Simulation summary

| Crystal | Space group | Case | Functional | Cell volume per atom [Å^3/atom] | measured |
|---|---|---|---|---|---|
| C2H8FN4O4P | Cc | under uniaxial strain of -1% in the [001] direction | r²SCAN+rVV10 | 8.9 | unstrained C2H8FN4O4P (Cc): volume = 9.40 Å³/atom (120 K, diffraction) |
| MgLa3S | Pmmm | - | PBEsol | 31.5 | - |
| PTeF3 | Pmn21 | under 8 GPa | rev-vdW-DF2 | 15.8 | - |
| ordered Mg0.25Cd0.25Hg0.5Se | Pmm2 | - | PBEsol | 28.1 | - |